Calculated properties

Formula, Symmetry, System, experimental value, Theory, Remark, Result
B₂SbAs, P-4m2, "V_As[0], 32-atom simulation cell", -, HSE06, doubtful, calculated widest gap near the Fermi level 0.319 eV; net spin moment of the cell 1 μB
ordered WS₁.₅Se₀.₅, P3m1, "P_S (site 1 of 3), x_P = 8.33%", -, PBE+D3(BJ), -, calculated widest gap near the Fermi level 0.443 eV; calculated gap between filled and empty levels 0.000 eV
AlLiC₂O₆, R-3, "P_O, 1 out of 24", -, mBJ, doubtful, calculated widest gap near the Fermi level 3.798 eV
GeBi₂Te₄, R-3m, "As_Te (6-fold site), 1 out of 16", undoped GeBi2Te4 (R-3m): band gap 0.2 eV, optB88-vdW, -, calculated widest gap near the Fermi level 0.595 eV; calculated gap between filled and empty levels 0.000 eV
Al₂GaBAs₄, Pm, -, -, rSCAN, -, calculated widest gap near the Fermi level 0.755 eV; calculated gap between filled and empty levels 0.755 eV
BiSb₃SeTe₅, Cm, "Se_Te[0] (site 4 of 5), 30-atom simulation cell", -, r2SCAN+rVV10, -, calculated widest gap near the Fermi level 0.470 eV; calculated gap between filled and empty levels 0.470 eV
Li₃BN₂, P4₂/mnm, "Si_B, 1 out of 4", -, PBEsol, doubtful, calculated widest gap near the Fermi level 0.825 eV
ordered Sn₀.₅Ge₀.₅Si₂N₄, Pm, "S_N (site 4 of 8), x_S = 6.25%", -, PBEsol, -, calculated widest gap near the Fermi level 2.216 eV; calculated gap between filled and empty levels 0.000 eV
GaScYN₃, P3m1, -, -, PBE+D2, -, calculated widest gap near the Fermi level 0.859 eV; calculated gap between filled and empty levels 0.859 eV
LiF, I4/mmm, biaxially strained by +0.5% in the (001) plane, "unstrained LiF (Fm-3m): band gap 13.6 eV (direct, at zone centre)", PBE0@PBE, -, calculated widest gap near the Fermi level 11.81 eV; calculated gap between filled and empty levels 11.81 eV
ZnSiO3, P-1, "neutral Cu interstitial, 30-atom cell", -, PBEsol, -, calculated widest gap near the Fermi level 1.563 eV; calculated gap between filled and empty levels 0.000 eV
ordered AlTe₀.₅Se₀.₅, -, two-dimensional crystal, -, PBE+D3(BJ), -, calculated widest gap near the Fermi level 1.593 eV; calculated gap between filled and empty levels 1.593 eV